First-principles data

Compound & Space group & experiment & Theory & Volume [Å³ per atom] \\
\hline
indium(III) telluride & Imm2, orthorhombic & In2Te3 (F-43m): volume = 35.18 Å³/atom (diffraction) & r²SCAN & 37.3 \\